Task: estimate the DFT (LDA) result for Mn2Al4GaGe (space group P-6m2) (1 + 1 superlattice).
Answer: density of states within about 0.4 eV of the Fermi energy 0.752 states/eV per atom, spin polarization P close to the Fermi level -9.18 % and largest local spin magnetic moment μ_spin 0.260 μB

Q: What does DFT (PBEsol) give for Hf2AgN (space group P63/mmc)?
A: The heat of formation is -0.94 eV/atom.

Q: What does DFT (r2SCAN) give for LaCuZn2Ge (space group Imm2)?
A: The density of states within about 0.4 eV of the Fermi energy is 0.358 states/eV per atom.

Q: What does SevenNet-l3i5 (machine-learned potential) give for Ga4Se3STe2 (space group Cm)?
A: The ΘD (elastic) is 169.7 K.

Task: estimate the hybrid DFT (HSE06) result for PdNiTl₂Cs₂Se₄ (space group Pmm2) (periodic 1/1 multilayer).
Answer: Ni–neighbour distance averaged over the 4 closest atoms 2.400 Å

Q: What does LAK give for B2 RuV (space group Pm3̄m)?
A: The density of states within about 0.4 eV of the Fermi energy is 1.556 states/eV per atom.

Q: What does DFT (PBEsol) give for PbPtPdYb (space group P4/mmm) (periodic 2/2 multilayer)?
A: The R(589 nm) is 65.31 %, the n(589 nm) is 2.092, the optical extinction coefficient at a wavelength of 589 nm is 3.816, the n(193 nm) is 1.263 and the optical extinction coefficient at a wavelength of 193 nm is 1.772.

Experimentally, AgAl (R-3m) has a volume of 17.18 Å³/atom (diffraction).
Q: What does DFT (r2SCAN) give for AgAl (space group P3̄m1) (periodic 4/4 multilayer)?
A: The volume is 16.6 Å³/atom.